Simulation summary

Q: What does PBEsol give for Na₂ThF₆ in P6̄2m (remark: without LO-TO splitting)?
A: The highest zone-center phonon is 455 cm-1.

Task: estimate the SevenNet-l3i5 (machine-learned potential) result for NaBiF2Br2 in P4mm (+2% biaxial strain in the (001) plane, other dimensions held) (remark: without LO-TO splitting).
Answer: highest zone-center phonon 246 cm-1

Task: estimate the PBEsol result for AgYSe₂ in P3m1 (remark: without LO-TO splitting).
Answer: highest zone-center phonon 213 cm-1

Q: What does PET-OMat-S (machine-learned potential) give for zinc blende GaN (-1.2% biaxial strain in the (110) plane) (remark: without LO-TO splitting)?
A: The highest zone-center phonon is 532 cm-1.
Experiment gives unstrained GaN (F-43m) a highest zone-centre phonon of 552 cm⁻¹.

Q: What does PET-OMat-S (machine-learned potential) give for YInGaP₃ in C2/m (remark: without LO-TO splitting)?
A: The highest zone-center phonon is 319 cm-1.

Task: estimate the PW91 result for β-MoGe₂ (remark: without LO-TO splitting).
Answer: highest zone-center phonon 256 cm-1

Task: estimate the MACE-MPA-0+D3(BJ) (machine-learned potential) result for ScGaAl2O6 in R3 (remark: without LO-TO splitting).
Answer: highest zone-center phonon 704 cm-1

Task: estimate the r²SCAN result for CuO in P42/mmc (remark: without LO-TO splitting).
Answer: highest zone-center phonon 537 cm-1
When CuO (monoclinic tenorite, C2/c) is measured, the highest zone-centre phonon is 633.5 cm⁻¹ (powder, in situ Raman).

Task: estimate the PBE result for La2O3 in P6/mmm (remark: without LO-TO splitting).
Answer: highest zone-center phonon 554 cm-1
As measured, La2O3 (P-3m1) has a highest zone-centre phonon of 408 cm⁻¹ (single crystal, Raman spectroscopy).

Q: What does PBE+D3(BJ) give for PbFCl-type BiOBr (remark: without LO-TO splitting)?
A: The highest zone-center phonon is 452 cm-1.

Task: estimate the PBE+D3(BJ) result for ordered GaTe₀.₅Se₀.₅ in P6̄m2 (remark: without LO-TO splitting).
Answer: highest zone-center phonon 292 cm-1

Q: What does PBEsol give for TmN in Fm3̄m (remark: not the ground state; without LO-TO splitting)?
A: The highest zone-center phonon is 272 cm-1.

Task: estimate the PBE result for marcasite-type RuSb₂ (+1.2% biaxial strain in the (001) plane) (remark: without LO-TO splitting).
Answer: highest zone-center phonon 222 cm-1

Task: estimate the PET-OMAD-S (machine-learned potential) result for Al2NP in P-4m2 (+1.6% biaxial strain in the (110) plane) (remark: without LO-TO splitting).
Answer: highest zone-center phonon 542 cm-1

Q: What does r²SCAN give for ordered Ga₀.₅Al₀.₅Sb in P4̄m2 (-3% biaxial strain in the (001) plane) (remark: without LO-TO splitting)?
A: The highest zone-center phonon is 345 cm-1.

Q: What does PBE+D3(BJ) give for Mg₂AsCl in P3m1 (+2.4% biaxial strain in the (0001) plane) (remark: without LO-TO splitting)?
A: The highest zone-center phonon is 342 cm-1.

Q: What does PET-OMAD-S+D3(BJ) (machine-learned potential) give for O1-NiO₂ in P3̄m1 (+0.75% biaxial strain in the (0001) plane) (remark: without LO-TO splitting)?
A: The highest zone-center phonon is 633 cm-1.

Q: What does PET-MAD-S 1.6 (machine-learned potential) give for SnSi9 in R3m (remark: without LO-TO splitting)?
A: The highest zone-center phonon is 503 cm-1.

Q: What does PBEsol give for BaScO₂I in Cmcm (remark: without LO-TO splitting)?
A: The highest zone-center phonon is 624 cm-1.

Q: What does PBE give for TiSiO₄ in I4̄ (on the lattice of GeSiO4) (remark: without LO-TO splitting)?
A: The highest zone-center phonon is 980 cm-1.

Task: estimate the MACE-MPA-0 (machine-learned potential) result for CsCaBr₂I in Pmma (remark: without LO-TO splitting).
Answer: highest zone-center phonon 183 cm-1

Q: What does PET-OMAD-S+D3(BJ) (machine-learned potential) give for chalcopyrite CuGaSe₂ (remark: without LO-TO splitting)?
A: The highest zone-center phonon is 254 cm-1.
In the lab, it shows a highest zone-centre phonon of 257 cm⁻¹ (polarised infrared reflectivity).

Q: What does CHGNet 0.3.0 (machine-learned potential) give for CuPt-ordered In₀.₅Ga₀.₅P (remark: without LO-TO splitting)?
A: The highest zone-center phonon is 262 cm-1.
In the lab, In0.5Ga0.5P (alloy, F-43m) shows a highest zone-centre phonon of 372 cm⁻¹ (infrared transmission).

Q: What does RPBE give for ordered Sn₀.₅Ge₀.₂₅Si₀.₂₅ in P3m1 (at 4.5 GPa) (remark: without LO-TO splitting)?
A: The highest zone-center phonon is 349 cm-1.